Simulation summary

LDA gives VZrS₂Se₂ in Pm (+1% strain applied along the [001] axis) a net magnetic moment of 0.14 μB per atom.

PBE gives SnMnCaO₄ in Imma (+3% strain applied along the [100] axis) a net magnetic moment of 0.71 μB per atom.

PBE gives Cu2Co3Ni3 in P4mm a net magnetic moment of 0.82 μB per atom.

PBE+D3(BJ) predicts that W3VSe8 in P3m1 has a net magnetic moment of 0.07 μB per atom.

LDA predicts that Cu₂Co₂PtIr in P3m1 has a net magnetic moment of 0.60 μB per atom.

WC gives SrRuO3 in I4/mcm a net magnetic moment of 0.36 μB per atom. Experimentally, SrRuO3 (orthorhombic) has a saturation moment per atom of 0.28 μB (low temperature).

PBE predicts that W₄Co₄Si₇ in I4/mmm has a net magnetic moment of 0.00 μB per atom.

LDA gives CoRu₃ in Imm2 (-3% strain applied along the [010] axis) a net magnetic moment of 0.09 μB per atom.

PBE+D3(BJ) predicts that VWS₂Se₂ in P-3m1 has a net magnetic moment of 0.14 μB per atom.

PBE predicts that NiRbI₃ in P6₃/mmc has a net magnetic moment of 0.40 μB per atom.

PBEsol predicts that CrMoC2 in P4/mmm (on the lattice of CrTaC2) has a net magnetic moment of 0.46 μB per atom.

PW91 predicts that V₂MnNiO₇ in C2 has a net magnetic moment of 0.63 μB per atom.

PBE+D3(BJ) gives VAsBr in P3m1 (+2% strain applied along the [1-100] axis) a net magnetic moment of 0.28 μB per atom.

PBE predicts that Cu₁₉Ni₂Pd₇ in P4/mmm has a net magnetic moment of 0.00 μB per atom.

PBE predicts that Sr2MnFeO6 in P4/mmm (+0.75% biaxial strain in the (001) plane) has a net magnetic moment of 0.68 μB per atom.

PBEsol gives CoGe₂ in P-3m1 a net magnetic moment of 0.00 μB per atom.

PBEsol predicts that FePdB2 in I-4m2 (on the lattice of FeCoB2) has a net magnetic moment of 0.15 μB per atom.

r²SCAN+rVV10 predicts that HfVO4 in Pmn21 has a net magnetic moment of 0.17 μB per atom.

PBE+U predicts that CrTiBa₂O₆ in P3m1 has a net magnetic moment of 0.20 μB per atom.

PBE+U predicts that PtNiGd₂O₆ in P2₁/c has a net magnetic moment of 1.60 μB per atom.

PBEsol predicts that Cu₅Pd₅EuK in Cmm2 has a net magnetic moment of 0.55 μB per atom.

PBEsol gives AlMn₆BSb in P-6 a net magnetic moment of 1.03 μB per atom.

PBE+U gives Ga₁₂PdEu₄ in Im-3m a net magnetic moment of 0.00 μB per atom.

PBEsol gives Cr2AgTe4 in Fd-3m (+1% biaxial strain in the (001) plane) a net magnetic moment of 0.78 μB per atom.

PBEsol gives a sheet of NdLaCl4 a net magnetic moment of 0.69 μB per atom.

PBEsol gives TiTaO₄ in Pmmm a net magnetic moment of 0.05 μB per atom.

PBEsol predicts that Co₃Mn in R-3m (under biaxial strain of -0.5% in the (0001) plane) has a net magnetic moment of 1.96 μB per atom. As measured, unstrained Co0.75Mn0.25 (alloy, Fm-3m) has a saturation moment per atom of 0.5 μB (magnetisation).

PBE gives AgCuMn2Sb2 in P-4m2 (+0.75% biaxial strain in the (001) plane) a net magnetic moment of 0.00 μB per atom.

r2SCAN gives NiPt₂Fe in P4/mmm (under biaxial strain of +3% in the (110) plane) a net magnetic moment of 1.28 μB per atom.

rVV10 gives NiCo₃Fe₄ in I4/mmm (under biaxial strain of +1.2% in the (100) plane) a net magnetic moment of 2.10 μB per atom.

RPBE predicts that LiFePO4 in Pnma (remark: not the ground state) has a net magnetic moment of 0.57 μB per atom. As measured, it has a saturation moment per atom of 0.6286 μB (orthorhombic olivine, single crystal, in a saturating field, 5 K, pulsed-field magnetization).

PBEsol gives NaFeSn2O6 in C2/c (-0.8% biaxial strain in the (001) plane) (remark: not the ground state) a net magnetic moment of 0.50 μB per atom.